Simulation summary

Within DFT-r2SCAN, NaLiTlPO4 in No. 82 is found to have a theoretical minimum direct energy gap of 4.104 eV.

C22H18N2O2S4 in No. 14 was studied in DSH, where its theoretical minimum direct energy gap equals 3.189 eV.

Within HSE06+D3(BJ), C22H10Cl4N2 in No. 2 (at p = 1 GPa) is found to have a theoretical minimum direct energy gap of 2.054 eV.

Within DFT (LDA), NaCaYF6 in No. 143 is found to have a theoretical minimum direct energy gap of 7.302 eV.

Sc4GaN5 in No. 119 was studied in HSE12, where its theoretical minimum direct energy gap equals 3.838 eV.

Within HSE12s, SrPbO3 in No. 140 (fixed SrRuO3 cell) is found to have a theoretical minimum direct energy gap of 2.391 eV. Experiment gives unstrained SrPbO3 (Pnma) a band gap of 1.76 eV (optical).

Within r²SCANh, Sr2NH in No. 227 (fixed Sr2NF cell) is found to have a theoretical minimum direct energy gap of 2.538 eV.

C7H5Br2NO2 in No. 2 was studied in HSE06+D3, where its theoretical minimum direct energy gap equals 3.876 eV.

LaNbS4 in No. 88 (fixed LaVS4 cell) was studied in DFT-HSE06, where its theoretical minimum direct energy gap equals 2.148 eV.

CdHg3Mg4S2Se6 in No. 8 (+1% axial strain in the [010] direction) was studied in N12-SX, where its theoretical minimum direct energy gap equals 1.147 eV.

Within DFT-HSE06, BaPbAl4Se4Te4 in No. 21 (fixed BaCaAl4Se4Te4 cell) is found to have a theoretical minimum direct energy gap of 2.800 eV.

Ge2SeTe in No. 31 (biaxial ε∥ = +2.4%, (010) plane) was studied in vdW-DF3-opt1, where its theoretical minimum direct energy gap equals 0.717 eV.

Within ωB97X, Zn2SnSe4 in No. 121 is found to have a theoretical minimum direct energy gap of 6.283 eV.

Within DD-PBE0, IrSeF in No. 156 (fixed IrSF cell) is found to have a theoretical minimum direct energy gap of 2.507 eV.

Mg8SSe7 in No. 156 was studied in evGW0@r²SCAN, where its theoretical minimum direct energy gap equals 4.464 eV.

face-centered cubic Ar (at p = 3 GPa) was studied in DFT (LDA), where its theoretical minimum direct energy gap equals 8.466 eV. Experimentally, Ar (Fm-3m) at ambient pressure has a band gap of 14.15 eV.

Ag2TiBr6 in No. 148 was studied in HSE12, where its theoretical minimum direct energy gap equals 2.507 eV.

Within HSE06+D3, CS2 in Cmce is found to have a theoretical minimum direct energy gap of 4.252 eV and a reciprocal of the direction-averaged inverse hole effective mass of 1.618 m_e.

Within rev-vdW-DF2, Pb4SnS3Te2 in No. 160 is found to have a theoretical minimum direct energy gap of 0.382 eV.

Within optB88-vdW, C10H6O6 in No. 15 is found to have a theoretical minimum direct energy gap of 2.350 eV.

Within M06-HF, gamma-TaNO ([100], [010] shear strain component = +2.25%) (remark: doubtful: the k-points may have missed a band edge, or a crossing of bands) is found to have a theoretical minimum direct energy gap of 8.996 eV. Measurements on unstrained TaNO (C2/m) find a smallest direct gap of 2.59 eV (powder, optical).

Sr3NbN3 in No. 63 was studied in DFT-HSE06, where its theoretical minimum direct energy gap equals 1.772 eV.

Within DFT (LDA), MgSiO3 in No. 14 (biaxial ε∥ = +1%, (100) plane) is found to have a theoretical minimum direct energy gap of 4.761 eV. Measurements on unstrained MgSiO3 (enstatite, Pbca) find a band gap of 8.8 eV (300 K, normal-incidence specular reflectance).

CsRbAgBi in No. 38 was studied in DFT-HSE06, where its theoretical minimum direct energy gap equals 1.172 eV, its shear modulus (VRH average) equals 5.51 GPa, its isotropic Young's modulus in the Voigt–Reuss–Hill (VRH) scheme equals 14.51 GPa, its E − E(P21/m) equals 6.84 meV/atom, its polycrystalline Poisson's ratio ν (Hill average) equals 0.317 and its polycrystalline P-wave velocity equals 1.997 km/s.

Within mBJ, Cd2TaN3 in C2/m (+2.4% uniaxial strain along [100], other dimensions held) is found to have a theoretical minimum direct energy gap of 2.140 eV.

Sr2CuSb in No. 225 was studied in DFT-PBEsol, where its theoretical minimum direct energy gap equals 0.459 eV.

Within HSE06+D3, C13H9BrN2O2Te in No. 14 is found to have a theoretical minimum direct energy gap of 2.251 eV.

B4AlP3As2 in No. 44 was studied in DFT-HSE06, where its theoretical minimum direct energy gap equals 1.677 eV.

Within HSE06+D3(BJ), AuCl3 in No. 14 (+2.25% (001) biaxial strain, out-of-plane dimension fixed) is found to have a theoretical minimum direct energy gap of 2.578 eV and a median of the optical transition energies of 6.088 eV.

CsNaZnS2 in No. 15 (+3% axial strain in the [100] direction) was studied in r²SCAN0, where its theoretical minimum direct energy gap equals 4.526 eV.

Within HSE06+D3(BJ), C8H26Al2N4 in No. 2 (at p = 6 GPa) is found to have a theoretical minimum direct energy gap of 5.325 eV and a reciprocal of the direction-averaged inverse hole effective mass of 2.771 m_e.

Within DFT-r2SCAN, MgTiS3 in No. 15 is found to have a theoretical minimum direct energy gap of 1.663 eV.